Computed values

When TaNiAl2 in I-4m2 (uniaxially strained by +1% along [110]) is calculated with EAM (force field) (remark: doubtful: it relaxed to a cell whose proportions differ from the given one's by over 8%), the energy relative to the unstrained cell is 0.322 meV/atom and the uniaxial stress, positive in tension is 0.657 GPa. We ran PBE+D3(BJ) on ordered HfSSe0.5Te0.5 in P3m1 and found that its lattice constant a is 3.679 Å, its lattice constant c is 12.20 Å, its density is 7.287 g/cm³ and its mean distance to the nearest neighbour is 2.633 Å. When Nb4CN3 in Pmm2 is calculated with TPSS, the density of states within about 0.4 eV of the Fermi level is 0.316 states/eV per atom. When Sr2HfMnO6 in P4/mmm (+4.5% uniaxial strain along [100], other dimensions held) is calculated with PBEsol (remark: not the ground state; doubtful), the density of states within about 0.2 eV of the Fermi level is 0.210 states/eV per atom and the spin polarisation near the Fermi level is 82.89 %. When LaTa3O9 in C2/m (-1.6% uniaxial strain along [001]) is calculated with SevenNet-0 (machine-learned potential), the volume is 14 Å³/atom. Experimentally, unstrained LaTa3O9 (Pnma) has a volume of 12.11 Å³/atom (diffraction). We ran RPBE on PbNi3SnS2 in R-3m (+2.4% biaxial strain parallel to (0001), zero out-of-plane strain) and found that its computed band gap is 0.0 eV. When ordered GaTe0.5Se0.25S0.25 in P3m1 is calculated with PET-OMat-S+D3(BJ) (machine-learned potential), the bulk modulus is 29 GPa. When TlTaO4 in Cmc21 is calculated with PBEsol, the mean electron effective mass is 0.36 m_e. When h-BN in P63/mmc (-3% (0001) biaxial strain) is calculated with rev-vdW-DF2, the strain normal to the (0001) plane is -0.568 %. When ordered Mg0.2Zn0.8O in P3m1 (uniaxially strained by +2% along [1-100]) is calculated with PBEsol, the mean electron effective mass is 0.19 m_e. We ran LDA on an isolated sheet of Fe2SbPSe6 and found that its density of states within about 0.2 eV of the Fermi level is 0.906 states/eV per atom, its spin polarisation near the Fermi level is -63.69 % and its largest spin moment on one atom is 0.688 μB. We ran GW (G0W0 from PBE) on rock-salt RbH (-3% (001) biaxial strain) and found that its computed band gap is 5.2 eV. As measured, unstrained RbH (Fm-3m) has a band gap of 4.91 eV (powder, optical transmission). When ordered Ga0.5Al0.5P in R3m is calculated with PET-OMat-S (machine-learned potential), the volume is 21 Å³/atom. We ran WC on MgSnN2 in R3m (at p = 2.5 GPa) and found that its computed band gap is 0.0 eV. As measured, MgSnN2 (alloy, Fm-3m) at ambient pressure has a band gap of 2.3 eV. When ordered InP0.8As0.2 in I-4 is calculated with PET-OMAD-S+D3(BJ) (machine-learned potential), the lowest optical phonon at the zone centre (negative if imaginary) is 67.06 cm⁻¹. When NaCl-type InP is calculated with r2SCAN, the density of states within about 0.2 eV of the Fermi level is 0.493 states/eV per atom and the mean Fermi velocity is 7.116 10⁵ m/s. When Sr2MnS4 in I4/mmm (+3.6% (001) biaxial strain) is calculated with PET-OMat-S (machine-learned potential), the volume is 24 Å³/atom. When A15 Ti3Ir in Pm-3n (-3% (111) biaxial strain) is calculated with PBEsol, the computed band gap is 0.0 eV. As measured, unstrained Ti3Ir (Pm-3n) has a band gap of 0 eV (a metal, no gap). When ordered Zr0.75Ti0.25N in Pmmm (+0.8% (010) biaxial strain) is calculated with PBE, the density of states within about 0.2 eV of the Fermi level is 0.385 states/eV per atom, the energy relative to the unstrained cell is 2.420 meV/atom and the mean in-plane stress, positive in tension is 4.274 GPa. We ran PBE+D3(BJ) on SrPbSn2O6 in I-42m (remark: doubtful: it includes the strain energy of another functional's geometry) and found that its formation energy is -1.9 eV/atom. We ran PET-OMAD-S (machine-learned potential) on ordered Hf0.2Zr0.4Ti0.4N in R-3m (uniaxially strained by -2% along [0001]) and found that its volume is 11 Å³/atom. When ordered Sb2Se1.5Te1.5 in Pmn21 (-0.5% (010) biaxial strain) is calculated with LDA (remark: doubtful: the k-points may have missed a band edge, or a crossing of bands), the computed band gap is 0.3 eV. Measurements on unstrained Sb2Se1.5Te1.5 (alloy) find an optical gap of 0.09 eV (optical properties). We ran PBE+D3 on B2 MgAg (at p = 4 GPa) and found that its volume is 18 Å³/atom. Experimentally, MgAg (Pm-3m) at ambient pressure has a volume of 18.00 Å³/atom (diffraction). We ran r2SCAN+rVV10 on WMoTe4 in P-6m2 and found that its formation energy is -0.2 eV/atom. When ZrSiTe in P4/nmm is calculated with LDA (remark: doubtful: it relaxed to a cell whose proportions differ from the given one's by over 8%), the volume is 21 Å³/atom. Experimentally, it has a volume of 21.66 Å³/atom (295 K, diffraction). We ran LDA on Hg2AsF in R3m and found that its density is 10.52 g/cm³, its mean distance to the nearest neighbour is 2.487 Å, its lattice constant a is 4.462 Å, its lattice constant c is 13.60 Å and its mean distance from the F site to its 4 nearest neighbours is 2.656 Å. We ran PBEsol on 4H-SiC (-3% (0001) biaxial strain) and found that its strain normal to the (0001) plane is 0.673 %. When ordered GeS0.25Se0.75 in Pm (+1.2% (001) biaxial strain) is calculated with LDA, the computed smallest direct gap is 0.903 eV. We ran HSE06 on marcasite FeS2 in Pnnm (+3% biaxial strain parallel to (001), zero out-of-plane strain) and found that its computed band gap is 2.0 eV. We ran MACE-MPA-0+D3(BJ) (machine-learned potential) on ordered Mg2Sn0.5Si0.5O4 in F-43m and found that its volume is 11 Å³/atom. When Ga2PAs in P-4m2 is calculated with PBE, the lattice constant a is 3.979 Å, the lattice constant c is 11.23 Å, the density is 4.582 g/cm³ and the mean distance to the nearest neighbour is 2.428 Å. When LaYAl2O6 in P4/mmm is calculated with LDA, the bulk modulus is 226 GPa.